{"compound": "ZrZnAl₂ intermetallic", "space_group": "P4/mmm", "system": "(101) surface", "method": "r2SCAN+rVV10", "vacuum work function [eV]": 4.07}
{"compound": "MgNi₃Si₂ (magnesium nickel silicide)", "space_group": "P6₃/mmc", "method": "DFT-r2SCAN", "mass per unit volume [g/cm3]": 5.80, "E_compound − E_competing phases [meV atom⁻¹]": 24, "cohesive energy E_c [eV atom⁻¹]": 4.64, "density of states at the Fermi level [per eV per atom]": 0.40}
{"compound": "Sc₂TiO₅ (scandium titanium oxide)", "space_group": "Cmc2₁", "method": "r2SCAN+U", "mass per unit volume [g/cm3]": 3.62, "E_compound − E_competing phases [meV atom⁻¹]": -4}
{"compound": "ZnCuAgSiTe₄", "space_group": "Pc", "system": "(010) surface", "method": "DFT-r2SCAN", "remark": "on (010), next to Te and Zn", "energy barrier for dissociating gaseous H₂ on the surface (r²SCAN) [eV]": 1.473, "r²SCAN transition state energy for dissociative chemisorption of H₂ [eV]": 1.47, "adsorption energy ΔE_ads of H₂ dissociated into neighboring fragments, calculated with r2SCAN [eV]": 1.15}
{"compound": "In₂Na₂GeSe₆", "space_group": "Cc", "method": "DFT-r2SCAN", "net spin moment [μB/atom]": 0.00}
{"compound": "B3 zinc oxide", "method": "derived from HSE06, and from the study of doping limits (r2SCAN, against HSE06's band edges)", "separation of the n-type and p-type Fermi-level pinning energies [eV]": 4.48}
{"compound": "KGdCO₃F₂", "space_group": "Fddd", "method": "DFT-HSE06", "calculated electronic band gap [eV]": 6.82}
{"compound": "chalcopyrite magnesium silicon phosphide", "system": "(110) surface, slab: large", "method": "the study of adsorption in HSE06 (starting from r2SCAN's structures)", "adsorption energy E_ads of CO calculated with the HSE06 hybrid functional [eV]": -0.46}
{"compound": "Ti₃Se₄ (titanium selenide)", "space_group": "P6₃/m", "system": "(12-31) surface", "method": "DFT-r2SCAN", "vacuum work function [eV]": 4.61}
{"compound": "RbAg₃Te₂ (rubidium silver telluride)", "space_group": "C2/m", "method": "a fit to the RPA's screening (on r2SCAN's bands)", "screening parameter [Å⁻¹]": 1.21}
{"compound": "Hf₂Ti₃Si₄ (hafnium titanium silicide)", "space_group": "P2₁/c", "system": "(102) surface", "method": "DFT-r2SCAN", "surface formation energy [J/m^2]": 2.20}
{"compound": "Ba₂Ti₁₁O₂₄ (barium titanium oxide)", "space_group": "P-1", "system": "(011) surface", "method": "DFT-r2SCAN", "surface formation energy [J/m^2]": 0.69}
{"compound": "Ba3NiO4", "space_group": "R-3", "method": "r2SCAN+U", "mass per unit volume [g/cm3]": 5.99, "E_compound − E_competing phases [meV atom⁻¹]": 30}
{"compound": "Zr₄Hf₂₀C₁₆Br", "space_group": "P1", "system": "non-spin-polarized", "method": "DFT-r2SCAN", "mass per unit volume [g/cm3]": 11.28, "cohesive energy E_c [eV atom⁻¹]": 7.49, "density of states at the Fermi level [per eV per atom]": 0.44}
{"compound": "magnesium oxide", "space_group": "Fm-3m", "system": "O vacancy (VO)", "method": "the study of a defect (r2SCAN, against HSE06's band edges)", "formation energy of the defect with the Fermi level at mid-gap, under growth conditions that favour it [eV]": 0.78}
{"compound": "Ca2Ni16Ga", "space_group": "R3m", "method": "DFT-r2SCAN", "formation energy per atom [eV atom⁻¹]": -0.09}
{"compound": "UNi₄Pt intermetallic", "space_group": "F-43m", "system": "(110) surface", "method": "DFT-r2SCAN", "remark": "on (110)", "energy barrier for dissociating gaseous H₂O on the surface (r²SCAN) [eV]": 0.00}
{"compound": "Zn₁₆AsSe₁₅", "space_group": "Cm", "method": "r2SCANh", "atomic volume [Å3/atom]": 22.8}
{"compound": "SbSiTe₃", "space_group": "R-3", "method": "r2SCAN+rVV10", "calculated band gap of the free-standing monolayer [eV]": 1.33}
{"compound": "Mg₂ZnS₃ (magnesium zinc sulfide)", "space_group": "Cc", "method": "r2SCAN+rVV10, without spin-orbit coupling, averaged at 300 K, over all directions", "mean hole effective mass m_h* [m0]": 1.29}
{"compound": "ZrCuSiAs-type MnLaAsO", "space_group": "P4/nmm", "method": "DFT-r2SCAN", "calculated electronic band gap [eV]": 1.02, "measured": "band gap 1.07 eV (tetragonal, ceramic, DC resistivity)"}
{"compound": "Th3AsSe2", "space_group": "C2/c", "method": "r2SCAN+rVV10", "calculated electronic band gap [eV]": 0.00}
{"compound": "PrCu₂Si (praseodymium copper silicide)", "space_group": "Cmcm", "method": "DFT-r2SCAN", "formation energy per atom [eV atom⁻¹]": -0.45}
{"compound": "FeSi-type OsSi", "space_group": "P213", "system": "(110) surface", "method": "DFT-r2SCAN", "surface formation energy [J/m^2]": 2.41}